Measurements on BiOBr (P4/nmm) find a volume of 20.64 Å³/atom (diffraction).
Q: What does HSE06+D3 give for tetragonal BiOBr in P4/nmm?
A: The volume is 20 Å³ per atom.

Q: What does DFT-r2SCAN give for Ni4TmB in No. 191?
A: The formation energy is -0.5 eV per atom.